In the lab, SnSSe (alloy, P-3m1) shows a band gap of 1.59 eV (nanostructure, diffuse reflectance). With HSE06+D3(BJ), we obtain for SnSSe (P3m1) a computed maximum gap around the Fermi energy of 1.207 eV and a computed highest occupied to lowest unoccupied eigenvalue gap of 1.207 eV.

As measured, CdGa2S4 (I-4) has a band gap of 3.44 eV (298 K, direct; nature of gap disputed, absorption). With AM05, we obtain for cadmium thiogallate (CdGa2S4) a computed maximum gap around the Fermi energy of 2.281 eV and a computed highest occupied to lowest unoccupied eigenvalue gap of 2.281 eV.

With hybrid DFT (HSE06), we obtain for Se substituting for Te (site 2 of 2) in CsRbIn2Te4 (C2) (1 in 16) a computed maximum gap around the Fermi energy of 2.297 eV and a computed highest occupied to lowest unoccupied eigenvalue gap of 2.297 eV.

Calculations on a neutral Mo_W center (site 1 of 3) in W3MoS6Se2 (P3m1) (supercell size: 36 atoms) with HSE06@PBE yield a computed maximum gap around the Fermi energy of 1.252 eV and a computed highest occupied to lowest unoccupied eigenvalue gap of 1.252 eV.

Experimentally, GaN (P63mc) has a band gap of 3.45 eV (hexagonal). Calculations on wurtzite gallium nitride (P6_3mc) with HSE06@PBE yield a computed maximum gap around the Fermi energy of 2.936 eV and a computed highest occupied to lowest unoccupied eigenvalue gap of 2.936 eV.

Calculations on CuAu-ordered Ga0.5Al0.5N with HSE06@PBE yield a computed maximum gap around the Fermi energy of 3.951 eV and a computed highest occupied to lowest unoccupied eigenvalue gap of 3.951 eV.

With DFT (PBE), we obtain for a Ge_Ga center (next to 4 As) in Ga3AlPAs3 (Cm) (with 8.33% germanium) a computed maximum gap around the Fermi energy of 0.578 eV and a computed highest occupied to lowest unoccupied eigenvalue gap of 0.000 eV.

When undoped Si3N4 (P31c) is measured, the optical gap is 5.6 eV (powder, diffuse reflectance edge). Calculations on an O_N center (site 3 of 4) in alpha-silicon nitride (1 of 16 replaced) with DFT (r2SCAN) yield a computed maximum gap around the Fermi energy of 2.913 eV and a computed highest occupied to lowest unoccupied eigenvalue gap of 0.000 eV.

With PBE0@PBE, we obtain for a neutral V_O center (site 4 of 4) in Na6SnWO8 (P2) (supercell size: 32 atoms) a computed maximum gap around the Fermi energy of 3.631 eV and a computed highest occupied to lowest unoccupied eigenvalue gap of 3.631 eV.

Measurements on undoped Mn2V2O7 (beta, monoclinic thortveitite-like, C2/m) find a band gap of 1.75 eV (powder, UV-vis diffuse reflectance). Calculations on a neutral Vac_V center in thortveitite-type manganese pyrovanadate (supercell size: 33 atoms) with DFT (PBE) (remark: not the ground state) yield a computed maximum gap around the Fermi energy of 0.639 eV and a computed highest occupied to lowest unoccupied eigenvalue gap of 0.639 eV.

With LAK, we obtain for LaYTa2O8 (C2) a computed maximum gap around the Fermi energy of 4.697 eV and a computed highest occupied to lowest unoccupied eigenvalue gap of 4.697 eV.

Measurements on Al0.75Ga0.25N (alloy, wurtzite, P63mc) find a band gap of 5.25 eV (film, 300 K, deep-UV photoluminescence). With optB88-vdW, we obtain for a neutral O_i center in ordered Al0.75Ga0.25N (Pm-3m) (supercell size: 32 atoms) a computed maximum gap around the Fermi energy of 1.744 eV and a computed highest occupied to lowest unoccupied eigenvalue gap of 1.744 eV.

Calculations on a neutral V_Pb center (8-fold site) in Pb3ZrTi2O9 (Pm) (supercell size: 30 atoms) with vdW-DF-cx yield a computed maximum gap around the Fermi energy of 1.675 eV and a computed highest occupied to lowest unoccupied eigenvalue gap of 0.472 eV.

With HSE06@PBE, we obtain for a neutral O_i center in CsTlSnF6 (P3m1) (supercell size: 27 atoms) (remark: doubtful) a computed maximum gap around the Fermi energy of 3.171 eV.

Calculations on a S_N center (site 8 of 8) in ordered Ge0.5Si2.5N4 (Pm) (1 of 24 replaced) with RPBE+D3 yield a computed maximum gap around the Fermi energy of 3.261 eV and a computed highest occupied to lowest unoccupied eigenvalue gap of 0.000 eV.

With mBJ, we obtain for Zn substituting for Al in AlTaO4 (Cmmm) (1 in 4) a computed maximum gap around the Fermi energy of 3.518 eV and a computed highest occupied to lowest unoccupied eigenvalue gap of 0.000 eV.

When undoped Ba2ScTaO6 (Fm-3m) is measured, the band gap is 4.66 eV (powder, diffuse reflectance). With DFT (r2SCAN), we obtain for a neutral V_O center (next to 2 Sc) in Ba2ScTaO6 (P4/mmm) (supercell size: 30 atoms) (remark: doubtful: the moment doesn't fit the electron count, so bands are partly filled on this k-mesh) a computed maximum gap around the Fermi energy of 2.219 eV and a computed highest occupied to lowest unoccupied eigenvalue gap of 0.000 eV.

Calculations on a neutral Zn_Mg center (site 2 of 3) in ordered Mg0.375Zn0.625O (Imm2) (supercell size: 32 atoms) with DFT (r2SCAN) yield a computed maximum gap around the Fermi energy of 1.970 eV and a computed highest occupied to lowest unoccupied eigenvalue gap of 1.970 eV.

In experiments on undoped La2O3 (hexagonal, P-3m1), the band gap is 5.8 eV. With DFT (PBEsol), we obtain for a neutral La_i center in hexagonal lanthanum oxide (P-3m1) (supercell size: 30 atoms) a computed maximum gap around the Fermi energy of 3.018 eV and a computed highest occupied to lowest unoccupied eigenvalue gap of 0.000 eV.

Calculations on a neutral V_Ge center (site 2 of 2) in HfZrGe2O8 (C2) (supercell size: 24 atoms) with HSE06@PBE yield a computed maximum gap around the Fermi energy of 3.358 eV, a computed highest occupied to lowest unoccupied eigenvalue gap of 2.040 eV, a net spin magnetization integrated over the cell of 4 μB and a largest on-site spin moment of 0.449 μB.

Calculations on GeSiS2Se2 (P1) with HSE06@PBE yield a computed maximum gap around the Fermi energy of 2.666 eV and a computed highest occupied to lowest unoccupied eigenvalue gap of 2.666 eV.

With PBEsol+D3, we obtain for In2GaAlN4 (I-4) a computed maximum gap around the Fermi energy of 1.029 eV and a computed highest occupied to lowest unoccupied eigenvalue gap of 1.029 eV.

With DFT (PBEsol), we obtain for O substituting for N in gamma-Ge3N4 (Fd-3m) (1 in 16) a computed maximum gap around the Fermi energy of 1.660 eV and a computed highest occupied to lowest unoccupied eigenvalue gap of 0.000 eV.

Calculations on a Si_Ga center (site 4 of 6) in Ga6PAs5 (P3m1) (1 of 18 replaced) with MS2 (remark: doubtful: the moment doesn't fit the electron count, so bands are partly filled on this k-mesh) yield a computed maximum gap around the Fermi energy of 0.602 eV and a computed highest occupied to lowest unoccupied eigenvalue gap of 0.000 eV.